Calculated properties

Crystal	Space group	Case	Theory	Remark	Maximum zone-center phonon frequency (no LO-TO splitting) [cm-1]	observed
SrSnO2	Pmmn, #59	-	PBEsol	without LO-TO splitting	667	-
ordered ScAs0.25Sb0.75	Cmmm, #65	-	r2SCAN	without LO-TO splitting	266	-
RbScO2	P63/mmc, #194	-	r2SCAN	without LO-TO splitting	601	-
MgLu2HfO6	R3	-	MACE-MPA-0 (machine-learned potential)	without LO-TO splitting	643	-
r-BN	R3m	+1% uniaxial strain along [11-20]	r²SCAN+rVV10	without LO-TO splitting	1351	unstrained BN (rhombohedral, ABC stacking, R3m): highest zone-centre phonon = 1366 cm⁻¹ (powder, Raman spectroscopy)
WPd3	P63/mmc, #194	-	HSE06	without LO-TO splitting	241	-
Pb5SnS5Te	P3m1, #156	biaxially strained by -3% in the (11-20) plane, cell otherwise fixed	r²SCAN+rVV10	without LO-TO splitting	254	-
TaNiCuAl	F-43m, #216	-	LDA	without LO-TO splitting	294	-
LaAg2Al2	I4/mmm, #139	-	PBEsol	without LO-TO splitting	344	-
CaBiS2Br	C2/m, #12	-	PET-MAD-S 1.6+D3(BJ) (machine-learned potential)	without LO-TO splitting	296	-
Sb2Te5	Fdd2, #43	in the unit cell of As2Te5	r2SCAN	doubtful: it relaxed to a cell whose proportions differ from the given one's by over 8%; without LO-TO splitting	189	-
LiNbPtCd	F-43m, #216	-	PBEsol	without LO-TO splitting	391	-
CoNi2Cu	P4/mmm, #123	in the unit cell of CoPt2Cu	HSE06	doubtful: the run may have ended in a false, metastable or unconverged electronic or spin state; without LO-TO splitting	232	-
MgYAu2	Fm-3m, #225	-	PBEsol	without LO-TO splitting	215	-
CuGeAsS	R3m, #160	-	PBEsol	without LO-TO splitting	364	-
Rb2HgF6	Fm-3m, #225	-	HSE06	doubtful: the run may have ended in a false, metastable or unconverged electronic or spin state; without LO-TO splitting	472	-
CsCl-type LiPd	Pm-3m	-	PBEsol	without LO-TO splitting	394	-
ordered Hg0.2Cd0.8Se0.2Te0.8	R3m, #160	biaxially strained by +1.5% in the (0001) plane, cell otherwise fixed	r2SCAN	without LO-TO splitting	176	-
Mg2Pt6C	Fm-3m, #225	-	PBEsol	doubtful: two programs disagree under PBEsol; without LO-TO splitting	571	-
RbAlMo2O8	P-3m1, #164	-	PBEsol	without LO-TO splitting	997	-
C2HgN2S2	C2/m, #12	external pressure of 1.5 GPa	HSE06+D3	without LO-TO splitting	2233	C2HgN2S2 (C2/m) at ambient pressure: highest zone-centre phonon = 2112 cm⁻¹ (Raman spectroscopy)
Rh2CuGe	Fm-3m, #225	-	HSE06	without LO-TO splitting	236	-
MgIn3	Pm-3m	-	PET-OMAD-S (machine-learned potential)	without LO-TO splitting	156	-
rhombohedral BiFeO3	R3c	-	r2SCAN	without LO-TO splitting	630	highest zone-centre phonon = 525 cm⁻¹ (rhombohedral R3c, bulk sample, E mode, Raman spectroscopy)